Formula & Symmetry & Case & Theory & Remark & Result & experiment \\
\hline
MnNiAl2 & P4/mmm & - & DFT-r2SCAN & - & magnetic moment 0.67 μB per atom & Ni0.5Mn0.5Al (alloy, Pm-3m): saturation moment per atom = 0.385 μB (4 K, vibrating sample magnetometry) \\
AgGaTe2 & I4/mcm & - & DFT-PBEsol & - & density of states within about 0.4 eV of the Fermi level 0.289 states/eV per atom & - \\
AlInO$_4$Sr & No. 160 & - & MACE-MPA-0 (machine-learned potential) & - & lowest optical phonon at the zone centre (negative if imaginary) 66.92 cm⁻¹ & - \\
BrMg$_2$P & No. 166 & - & DFT-PBE & doubtful & hole mass (harmonic mean over directions) 0.371 m_e & - \\
CuPt-ordered GaInP$_2$ & - & uniaxially strained by +1.5% along [0001], zero transverse strain & PET-OMat-S (machine-learned potential) & without LO-TO splitting & highest zone-center phonon 327 cm⁻¹ & unstrained GaInP2 (alloy, F-43m): highest zone-centre phonon = 372 cm⁻¹ (infrared transmission) \\
Hf$_2$O$_8$SiZr & No. 160 & - & DFT-PBE & doubtful: it includes the strain energy of another functional's geometry & formation energy -3.03 eV per atom & - \\
AgK$_5$S$_3$ & No. 189 & under biaxial strain of -3% in the (0001) plane & DFT-PBEsol & - & lowest optical phonon at the zone centre (negative if imaginary) -47.83 cm⁻¹ & - \\
BiO$_4$Ta & No. 115 & - & DFT-PBE & - & lattice constant a 3.611 Å; lattice constant c 5.874 Å; density 9.839 g/cm³; mean distance to the nearest neighbour 2.140 Å & BiO4Ta (phase not stated): density = 9.149 g/cm³ (from XRD lattice parameters) \\
L12 Ni$_3$Pt & - & - & rVV10 & - & volume 12.5 Å³ per atom & - \\
ilmenite-type KO$_3$Sb & - & - & DFT-PBE & - & bulk modulus 63 GPa & - \\
Ge$_2$N$_4$Si & No. 227 & - & MACE-MPA-0 (machine-learned potential) & - & energy relative to the Imma (form 1) structure 75.74 meV/atom & - \\
BrPRbSc & No. 160 & - & DFT-PBE & - & bulk modulus 33 GPa & - \\
Co$_2$Ge$_3$Pt$_2$Si & No. 6 & - & r2SCAN+rVV10 & doubtful: it includes the strain energy of another functional's geometry & formation energy -0.40 eV per atom & - \\
GeNiPdSi & No. 26 & under uniaxial strain of -1.2% in the [100] direction & PET-OMat-S (machine-learned potential) & - & volume 14.3 Å³ per atom & - \\
Ag$_6$Al$_8$CuPt & No. 47 & - & DFT-PBE & doubtful: it includes the strain energy of another functional's geometry & formation energy -0.11 eV per atom & - \\
KLaTi2O6 & Amm2 & - & DFT-PBE & doubtful: it includes the strain energy of another functional's geometry & formation energy -3.02 eV per atom & - \\